We ran r²SCAN on La2YNi (Pnma) and found that its calculated bandgap is 0.00 eV. When Zr5As2Te4 (C2/m) is calculated with r²SCAN+rVV10, the calculated bandgap is 0.00 eV. We ran HSE on ferropseudobrookite (FeTi2O5) and found that its calculated bandgap is 1.81 eV. When Sc15TaW16N48 (P1) is calculated with HSE, the calculated bandgap is 0.00 eV. When CaPd2Cu3 (P6/mmm) is calculated with r²SCAN, the calculated bandgap is 0.00 eV. We ran HSE on Cd2ZnSe3 (Cc) and found that its calculated bandgap is 1.75 eV. In experiments on Cd2ZnSe3 (alloy, P63mc), the band gap is 1.99 eV (295 K, photoluminescence). When BiGeTe3 (R-3) is calculated with QSGW, the calculated bandgap is 1.07 eV. We ran HSE on Ca7Ru16SiO48 (Cm) and found that its calculated bandgap is 1.49 eV. We ran r²SCANh on Ag8Rh7AsS16 (Cm) and found that its calculated bandgap is 0.50 eV. We ran r²SCANh on MgSn(SO4)3 (R3) (spin polarization neglected) and found that its calculated bandgap is 5.05 eV. When Ag2PbSeS2 (Cmc2_1) is calculated with HSE06+D3, the calculated bandgap is 0.24 eV. We ran HSE on BaSi2O5 (Cmce) and found that its calculated bandgap is 5.90 eV. We ran HSE on Ag7AuAl8O16 (P-6m2) and found that its calculated bandgap is 2.42 eV. When LaPdSi3 (I4mm) is calculated with r²SCAN, the calculated bandgap is 0.00 eV. Measurements on it find a band gap of 0 eV (BaNiSn3 type, a metal, no gap). We ran DD-RSH-CAM with spin-orbit coupling on scheelite-type BaWO4 (I4_1/a) and found that its calculated bandgap is 8.22 eV. We ran r²SCANh on CdAl4As4S (R3m) and found that its calculated bandgap is 2.41 eV. When ordered ZnTe0.25Se0.75 (I-42m) is calculated with HSE, the calculated bandgap is 2.24 eV. When ordered Ge0.5Si0.5S2 (I-4) is calculated with evGW0, the calculated bandgap is 4.41 eV. When Mg3HfCu8H (Cm) is calculated with r²SCAN, the calculated bandgap is 0.00 eV. When Ba4Sn11OsO16 (P1) is calculated with HSE, the calculated bandgap is 2.08 eV. We ran r²SCAN on Sn3SiO5 (P21) and found that its calculated bandgap is 1.83 eV. When Pb2ZrTiO6 (P4mm) is calculated with G0W0 with spin-orbit coupling, the calculated bandgap is 3.60 eV. We ran DD-r²SCANH with spin-orbit coupling on CsAg2BiS3 (P2_1/c) and found that its calculated bandgap is 1.47 eV. When Zn2MnO4 (Pbam) is calculated with HSE, the calculated bandgap is 3.23 eV. We ran DD-RSH-CAM on KV3O8 (P21/m) and found that its calculated bandgap is 5.02 eV. As measured, it has a band gap of 1.91 eV (powder, diffuse reflectance). When Ag2ZnSnTe4 (I-4) is calculated with HSE, the calculated bandgap is 0.90 eV. We ran HSE on MgCr2Se4 (Fd-3m) and found that its calculated bandgap is 1.56 eV. When Pb2HgO2I2 (C2/m) is calculated with DD-r²SCANH with spin-orbit coupling, the calculated bandgap is 2.62 eV. We ran HSE on TlYTe2 (R-3m) and found that its calculated bandgap is 1.01 eV. We ran GW (G₀W₀@r²SCAN) on KBiO2 (C2/c) (start: r²SCAN) and found that its calculated bandgap is 3.64 eV. When ScZr2Sb (Cmcm) is calculated with r²SCAN+rVV10, the calculated bandgap is 0.00 eV. When LiAu5Zn2 (Pbam) is calculated with r²SCAN, the calculated bandgap is 0.00 eV.